Within HSE06+D3, NaSi3BO8 (P-1, triclinic) is found to have a theoretical least direct gap of 7.42 eV. marcasite-type osmium diphosphide was studied in HSE06+D3, where its energy of formation equals -0.8 eV/atom. Experimentally, OsP2 (Pnnm) has a formation enthalpy of -31.5 kcal/mol (298 K). Within PBE+D3, arsenic anhydride (P2_12_12_1, orthorhombic) is found to have a lattice constant a of 4.684 Å, a lattice constant b of 8.541 Å and a lattice constant c of 8.753 Å. As measured, it has a = 4.626, b = 8.449, c = 8.646 Å (diffraction, on the paper's own axes). C40 VSi2 (P6422) was studied in vdW-DF-cx, where its energy of formation equals -0.5 eV/atom. In experiments on it, the formation enthalpy is -112 kJ/mol, or -0.388 eV per atom (give or take 0.021, by high-temperature calorimetry). Within vdW-DF-cx, sodium chlorate (P2_13, cubic) is found to have a bulk modulus of 25 GPa. In experiments on NaClO3 (P213), the bulk modulus is 25.58 GPa (cubic, 298 K, adiabatic, from single-crystal constants, ultrasonic pulse). cubic potassium metatantalate was studied in revPBE, where its energy of formation equals -2.5 eV/atom. Experimentally, it has a formation enthalpy of -1408 kJ/mol (perovskite, powder, calorimetry). K2CuGa3Se6 (C2/c, monoclinic) was studied in vdW-DF2, where its theoretical band gap equals 0.6 eV. Within r2SCAN0, Mn4Nb2O9 (P-3c1, trigonal) is found to have a theoretical least direct gap of 4.77 eV. bismuth oxyselenide (I4/mmm, tetragonal) was studied in vdW-DF3-opt2, where its lattice constant a equals 3.902 Å and its lattice constant c equals 12.265 Å. When it is measured, a = 3.88, c = 12.16 Å (tetragonal layered). Within HSE06+D3, CsNO3 (P31) is found to have a volume of 17 Å³/atom. Experiment gives it a volume of 18.00 Å³/atom (diffraction). Within B3LYP, pyrite-type platinum diarsenide is found to have a theoretical band gap of 0.6 eV. Experiment gives it a band gap of 0.8 eV (thermal gap). Cs2Cd3Te4 (Ibam, orthorhombic) was studied in B3LYP, where its theoretical band gap equals 2.6 eV. As measured, it has a band gap of 2.45 eV (single crystal, direct, undoped). Within r2SCAN+D4, Co3Al2Si3O12 (Ia-3d, cubic) is found to have an isotropic shear modulus of 97.0 GPa, an isotropic Young's modulus of 249 GPa, an isotropic Poisson's ratio of 0.284, an elastic constant C11 of 326 GPa, an elastic constant C12 of 125 GPa and an elastic constant C13 of 125 GPa. Within revPBE, rock salt rubidium bromide is found to have an isotropic shear modulus of 5.37 GPa, an isotropic Young's modulus of 13.5 GPa, an isotropic Poisson's ratio of 0.255, an elastic constant C11 of 19.3 GPa, an elastic constant C12 of 4.1 GPa and an elastic constant C13 of 4.1 GPa. Experiment gives RbBr (Fm-3m) a shear modulus of 6.46 GPa (rock salt, single crystal, 295 K, Hill average of single-crystal constants, ultrasonic pulse), a Young's modulus of 17 GPa (polycrystal, 298 K), a Poisson's ratio of 0.297 (rock salt, single crystal, 300 K, Hill average of measured single-crystal constants, ultrasonic pulse), a C11 of 31.7 GPa (rock-salt, single crystal, 300 K) and a C12 of 4.8 GPa (NaCl type, single crystal, 298 K). Within r2SCAN+D4, rock salt lead monotelluride is found to have a static permittivity of 432. When it is measured, the static permittivity is 428 (298 K). Within r2SCAN, caesium silver indium chloride double perovskite is found to have an energy of formation of -1.7 eV/atom. hexagonal perovskite Ba5Nb4O15 (at the r2SCAN+D4 geometry) was studied in r2SCAN, where its electronic permittivity equals 4.65. Within r2SCAN+D3, YNiSb (F-43m) is found to have a lattice constant a of 6.295 Å. Experiment gives YNiSb (F-43m) a = 6.312 Å (diffraction). dicalcium cuprate (Immm, orthorhombic) was studied in PBE, where its bulk modulus equals 111 GPa. Within r2SCAN, cubic BaF2 (Fm-3m) is found to have a volume of 20 Å³/atom. In the lab, it shows a volume of 19.86 Å³/atom (diffraction). Within LDA, HoAu2 (I4/mmm) is found to have a lattice constant a of 3.624 Å and a lattice constant c of 8.799 Å. In the lab, it shows a = 3.677, c = 8.94 Å (diffraction). Within r2SCAN0, SrAl2O4 (P21) is found to have a lattice constant a of 5.137 Å, a lattice constant b of 8.766 Å, a lattice constant c of 8.407 Å and a cell angle β of 93.49 degrees. Measurements on it find a = 8.447, b = 8.816, c = 5.163 Å (diffraction, on the paper's own axes). Ba2YInTe5 (Cmc2_1, orthorhombic) was studied in PBEsol, where its volume equals 35 Å³/atom. Experimentally, it has a volume of 35.49 Å³/atom (153 K, diffraction). rock-salt BaO (Fm-3m) was studied in PBE0, where its electronic permittivity equals 3.65. Experiment gives BaO (Fm-3m) an electronic permittivity of 3.9 (square of refractive index).